Bi3SbS6 [P2_1/m, No. 11] by AMSET (on r2SCAN's bands) -> electron mobility in the cell 36.5 cm²/Vs, μp in the cell 5.9 cm²/Vs
CaMoO4 [F-43m, No. 216] by r2SCAN -> formation energy -2.6 eV per atom [experiment: CaMoO4 (I41/a): formation enthalpy -2.6681 eV/atom (298 K)]
frankdicksonite (BaF2) by r2SCAN -> volume 20 Å³ per atom [experiment: volume 19.86 Å³/atom (diffraction)]
MoGa2 [Cmcm, No. 63] by r2SCAN+rVV10 -> volume 15 Å³ per atom
Sm3Mg2Al [P4/mmm, No. 123] by r2SCAN -> shear modulus G 28 GPa, Young's modulus of elasticity 69 GPa
TlCrTe2 [P-3m1] by r2SCAN -> shear modulus G 21 GPa, Young's modulus of elasticity 53 GPa
FeCo5Ge3 [P6_3/mcm, No. 193] by r2SCAN -> largest local moment 2.84 Bohr magnetons, saturation magnetisation μ_0M_s 0.50 T, magnitude of the spin polarization at the Fermi level 36 %, lowest energy among non-FM spin configurations, referenced to FM -21 meV per magnetic atom
Cu3GaS4 [I-42m, No. 121] by r2SCAN -> total magnetic moment per atom 0.0 μ_B/atom
FeGa(11-20) surface [R-3m, No. 166] by r2SCAN -> electron work function 4.6 eV
Ir4ZnAl3 [Pmmm, No. 47] by a learned potential, quasi-harmonic to first order, on a structure that the potential relaxed and DFT didn't -> αc (300 K, MLIP) 7.5 ×10⁻⁶ K⁻¹
Mg2Si2AsP3 [C2, No. 5] by the RPA on formation and cohesion (on r2SCAN's orbitals) -> RPA cohesive energy 3.56 eV per atom
trigonal KLiSO4(0001) surface by r2SCAN+rVV10 (remark: may be polar) -> E_surf 0.6 J m⁻²
BaBe3O4 [P-62c, No. 190] by AFQMC on cohesion (with the RPA's size correction) -> atomisation energy per atom calculated with AFQMC 5.928 eV per atom, relative correlation contribution to the cohesive energy 27 %
Ti2Ta3W(112) surface [P-1, No. 2] by r2SCAN -> E_surf 2.5 J m⁻²
rhombohedral Bi2Te3 [R-3m, No. 166] by vdW-DF-cx -> formation energy -0.2 eV per atom [experiment: formation enthalpy -78.7 kJ/mol (hexagonal, 298 K)]
GaSiO3 [P1, No. 1], no spin by r2SCAN -> volume 15 Å³ per atom
CeNiBiH2 [P6_3/mmc, No. 194] by r2SCAN (remark: the magnetic order is undecided) -> largest local moment 1.00 Bohr magnetons, saturation magnetisation μ_0M_s 0.00 T, magnitude of the spin polarization at the Fermi level 0.00 %
HfWN2 [Pnma, No. 62] by r2SCAN -> volume 11 Å³ per atom
double perovskite Ba2NiMoO6 by HSE06 -> largest local moment 1.74 Bohr magnetons, saturation magnetisation μ_0M_s 0.00 T, lowest energy among non-FM spin configurations, referenced to FM -12 meV per magnetic atom [experiment: ordered moment 2.04 μB (for Ni, by neutron diffraction, on a powder)]
V3C(11-22) surface [P6_322, No. 182] by r2SCAN -> electron work function 4.1 eV
CuCdGaS3 [Cm, No. 8] by r2SCAN+rVV10 -> computed Eg 0.6 eV
MgAl10O16 [Cm, No. 8] by the RPA on formation and cohesion (on r2SCAN's orbitals) -> formation energy E_f at the RPA level -3.32 eV per atom, RPA cohesive energy 6.02 eV per atom
CdSbP [C2], (13-1) surface by r2SCAN+rVV10 (remark: perhaps lowered by a distortion) -> E_surf 0.6 J m⁻²
TaCu2(0001) surface [P6/mmm, No. 191] by r2SCAN -> E_surf 2.5 J m⁻²